Al7 Cu5 [No. 38] by r2SCAN → cell volume per atom 13.7 Å³/atom
Cu1 Mo1 [No. 51] by PET-OMAD-S (machine-learned potential) → cell volume per atom 13.4 Å³/atom
Nb1 S2 Se4 V2 [No. 156], magnetic ordering: ferromagnetic by rev-vdW-DF2 → cell volume per atom 20.3 Å³/atom
4H-zinc sulphide, +1% [0001] uniaxial strain by Stillinger-Weber (force field) → cell volume per atom 19.8 Å³/atom [expt.: unstrained ZnS (4-layer polytype, P63mc): volume = 19.81 Å³/atom (diffraction)]
Co1 H6 La1 [No. 166] by r2SCANh → cell volume per atom 8.4 Å³/atom
SnCdSe2 [P3m1] by PBEsol → cell volume per atom 31.7 Å³/atom
Hf5ZrZn2O2 [Amm2], at 4 GPa by HSE06 → cell volume per atom 16.0 Å³/atom
Ge1 Ni1 Ti1 [No. 189], -1.6% (10-10) biaxial strain by PBEsol → cell volume per atom 13.3 Å³/atom
TiNiAgAl [F-43m] by LDA → cell volume per atom 13.7 Å³/atom
ordered Ga0.875Al0.125Se0.625S0.375 [No. 156], +2.25% (0001) biaxial strain by HSE06+D3 → cell volume per atom 24.7 Å³/atom
Cu7 O12 Sc1 [No. 204], +1.5% (110) biaxial strain by SevenNet-l3i5 (machine-learned potential) → cell volume per atom 9.8 Å³/atom
C2 Cu1 N2 Se2 [No. 12], at a pressure of 0.5 GPa by r2SCAN+D3(BJ) → cell volume per atom 17.3 Å³/atom
Ag3 Ge1 Mg4 [No. 166] by PET-MAD-S 1.6 (machine-learned potential) → cell volume per atom 18.0 Å³/atom
Al4 Ca2 Ge3 Li1 [No. 115] by r2SCAN → cell volume per atom 19.9 Å³/atom
S4 Se2 Sn2 Zr1 [No. 12], +1.5% (001) biaxial strain by HSE06+D3 → cell volume per atom 24.9 Å³/atom
Lu6O3N2 [C2/m], -0.75% biaxial strain in the (100) plane by r2SCAN → cell volume per atom 14.1 Å³/atom
arsenic pentachloride [No. 12], at a pressure of 0.5 GPa by PET-OMAD-S+D3(BJ) (machine-learned potential) → cell volume per atom 24.0 Å³/atom
Ca2 Ni3 Pt1 [No. 166] by HSE06 → cell volume per atom 16.1 Å³/atom
KBrF6 [R-3m] by r2SCAN → cell volume per atom 14.9 Å³/atom
ScYAl2N4 [Cmmm], at 6 GPa by PBEsol → cell volume per atom 10.6 Å³/atom
Sc2FeGa4Sn2 [I4/mmm], -0.75% biaxial strain in the (001) plane by PBEsol → cell volume per atom 18.3 Å³/atom
Ag1 Bi2 Cu1 O2 S2 [No. 115] by MACE-MPA-0+D3(BJ) (machine-learned potential) → cell volume per atom 16.6 Å³/atom
Co3 Ge3 Ni1 Si1 Ti2 [No. 1], +1% [100] uniaxial strain by HSE06 → cell volume per atom 13.3 Å³/atom
BaTaAs2 [P63/mmc] by LDA → cell volume per atom 23.0 Å³/atom
YC12 [Fm-3m] by PET-MAD-S 1.6 (machine-learned potential) → cell volume per atom 6.9 Å³/atom
ordered Y2Si2.5Ge0.5 [No. 12] by PBEsol → cell volume per atom 19.6 Å³/atom
Co1 Ni1 Pt1 [No. 156], +3% (11-20) biaxial strain by EAM (force field) → cell volume per atom 12.6 Å³/atom
Co2 Nb1 [No. 194] by HSE06 (remark: doubtful) → cell volume per atom 13.5 Å³/atom [expt.: Co2 Nb1 (Fd-3m): volume = 12.95 Å³/atom (diffraction)]
Br1 I1 Te1 Zr1 [No. 160] by HSE06+D3(BJ) → cell volume per atom 30.3 Å³/atom
boron triiodide [No. 176], at a pressure of 8 GPa by PBEsol+D3 → cell volume per atom 25.9 Å³/atom
ordered PbSe0.8Te0.2 [No. 194] by PBEsol → cell volume per atom 36.3 Å³/atom
ordered Cd0.5Hg0.5Se0.25Te0.75 [No. 38] by PET-OMat-S (machine-learned potential) → cell volume per atom 35.1 Å³/atom